{"compound": "tetradymite-type Sb2SeTe2", "space_group": "R-3m", "method": "PBE+D3(BJ)", "V/N [Å³/atom]": 29.7, "experiment": "volume 30.32 Å³/atom (302 K, diffraction)"}
{"compound": "Sr2Ni2Cd", "space_group": "C2/c", "method": "DFT-PBE", "V/N [Å³/atom]": 23.9}
{"compound": "NaInBr4", "space_group": "R-3m", "method": "PET-MAD-S 1.6 (machine-learned potential)", "V/N [Å³/atom]": 28.9, "experiment": "NaInBr4 (P212121): volume 32.80 Å³/atom (diffraction)"}
{"compound": "WMoO6", "space_group": "P4mm", "method": "DFT (r2SCAN)", "V/N [Å³/atom]": 14.1}
{"compound": "InB4AsSb4", "space_group": "R3m", "method": "DFT-PBE", "V/N [Å³/atom]": 20.9}
{"compound": "wurtzite InP", "space_group": "P63mc", "system": "+1.2% uniaxial strain along [0001]", "method": "DFT (LDA)", "V/N [Å³/atom]": 25.1, "experiment": "unstrained InP (F-43m): volume 25.27 Å³/atom (diffraction)"}
{"compound": "L12 TiPd3", "space_group": "Pm-3m", "method": "DFT-PBE", "V/N [Å³/atom]": 15.1, "experiment": "volume 13.94 Å³/atom (diffraction)"}
{"compound": "TiIrO4", "space_group": "I-4m2", "system": "+1% uniaxial strain along [110]", "method": "CHGNet 0.3.0 (machine-learned potential)", "V/N [Å³/atom]": 12.1}
{"compound": "In3Al2N2Sb3", "space_group": "Imm2", "method": "DFT-PBE", "V/N [Å³/atom]": 24.2}
{"compound": "Zn3S2Se", "space_group": "I-4m2", "system": "-1.5% biaxial strain in the (001) plane", "method": "Stillinger-Weber (force field)", "V/N [Å³/atom]": 20.6}
{"compound": "TiHfSi", "space_group": "P63/mmc", "system": "+2.4% biaxial strain in the (0001) plane", "method": "DFT-PBE", "V/N [Å³/atom]": 17.3}
{"compound": "Hf2NbVO8", "space_group": "Cmm2", "system": "-1% uniaxial strain along [100]", "method": "PET-OMat-S (machine-learned potential)", "V/N [Å³/atom]": 12.1}